Formula & Space group & Theory & Average volume per atom [Å3/atom] & measured \\
\hline
As1 Ge1 Mg1 P1 & I2$_1$2$_1$2$_1$, no. 24 & r²SCAN & 23.3 & - \\
Sc2AsSe & I41/amd & r²SCAN & 20.5 & - \\
Li2 Sn2 Te3 & R$\bar{3}$m, no. 166 & r2SCANh & 28.6 & - \\
N1 O14 Ta1 W3 & R$\bar{3}$m, no. 166 & r2SCAN+U & 14.5 & - \\
Mo2ZnGa7 & R-3m & r²SCAN & 20.0 & - \\
Al2 C2 W1 & P$\bar{6}$m2, no. 187 & HSE06 & 11.5 & - \\
B1 C16 Li3 O3 Sr1 & P$\bar{6}$m2, no. 187 & r²SCAN & 9.2 & - \\
Li1 Mg7 N7 O1 Sr4 & P3m1, no. 156 & r²SCAN & 14.1 & - \\
C18 Dy11 Mn12 & I$\bar{4}$3m, no. 217 & r²SCAN & 12.9 & - \\
Fe1 O24 Rh15 & Pc, no. 7 & r2SCAN+U & 10.1 & - \\
Ba2 Sn1 & P6$_3$/mmc, no. 194 & HSE06 & 42.2 & - \\
ZnGeSb2 & P-42c & r2SCAN+rVV10 & 28.1 & - \\
B1 Rh2 & Pnnm, no. 58 & r²SCAN & 11.9 & - \\
Ga3 Ir2 & Pbcn, no. 60 & r²SCAN & 15.6 & - \\
Sc8Hf3TaN12 & P63/mmc & r²SCAN & 11.3 & - \\
Ga1 O1 Ti3 & Cmcm, no. 63 & r²SCAN & 13.4 & - \\
Ge2 Li1 Zr2 & P4/mbm, no. 127 & r²SCAN & 18.3 & - \\
Y4As3Se & Pm-3m & r²SCAN & 24.4 & - \\
Bi2 Cs1 Te5 Y6 & P3m1, no. 156 & r²SCAN & 32.8 & - \\
Ir3ZnGa4 & P-4n2 & r²SCAN & 15.0 & - \\
rock-salt lanthanum monoxide & - & r²SCAN & 17.2 & - \\
Co3 Si4 Tc1 & R3, no. 146 & r²SCAN & 11.5 & - \\
Be1 Ga2 Ge1 N4 & Pc, no. 7 & r2SCAN+rVV10 & 10.2 & - \\
LaGaO3 & Pm-3m & r²SCAN & 11.7 & LaGaO3 (Pnma): volume 11.78 Å³/atom (diffraction) \\
Li2 Nb1 O4 Ta1 & Pmma, no. 51 & r2SCAN+rVV10 & 9.6 & - \\
B4 Fe1 Mn1 Ni2 & Pmm2, no. 25 & r²SCAN & 8.1 & - \\
Mg1 O4 V2 & I4$_1$/a, no. 88 & r2SCAN+U & 10.7 & Mg1 O4 V2 (Fd-3m): volume 10.66 Å³/atom (diffraction) \\
MgBe3Se4 & P-43m & r²SCAN & 19.4 & - \\
CoAlO3 & R-3 & r2SCAN+U & 8.5 & - \\
Bi1 Sb3 Te6 & P2$_1$/m, no. 11 & r2SCAN+rVV10 & 34.1 & - \\
CuAsSe & Pnma & HSE06 & 21.8 & CuAsSe (Pbcn): volume 21.29 Å³/atom (diffraction) \\
Al1 Hf3 N1 & Cmcm, no. 63 & r²SCAN & 16.6 & - \\